compound & symmetry & system & method & volume per atom [Å³ per atom] & experiment \\
\hline
HfMoN2 & P-3m1 & - & GGA-PBE & 11 & - \\
ceria (CeO2) & Fm-3m & +1% biaxial strain in the (001) plane & PET-OMat-S+D3(BJ) (machine-learned potential) & 14 & unstrained CeO2 (Fm-3m): volume = 13.19 Å³/atom (295 K, diffraction) \\
ordered Ge0.75Si0.25 & C2/m & - & r²SCAN+rVV10 & 22 & - \\
NiAl3 & R-3m & - & GGA-PBEsol & 14 & - \\
TiO2-II & - & - & GGA-PBEsol & 10 & TiO2 (P42/mnm): volume = 10.38 Å³/atom (diffraction) \\
BaSr7Zn4S12 & Pm & - & GGA-PBEsol & 24 & - \\
PbTiO2S & P4mm & - & PET-MAD-S 1.6 (machine-learned potential) & 17 & - \\
WHfS2Te2 & P-6m2 & - & rev-vdW-DF2 & 23 & - \\
Ni10Zn3Si3 & Amm2 & -0.75% biaxial strain in the (010) plane & MACE-MPA-0 (machine-learned potential) & 11 & - \\
VReSTe3 & P3m1 & at 3 GPa & PBE+D3(BJ) & 20 & - \\
Ru2RhPt & P3m1 & -1.2% uniaxial strain along [1-100] & SevenNet-0 (machine-learned potential) & 15 & - \\
TaVMoSi6 & P2 & at 6 GPa & GGA-PBE & 13 & - \\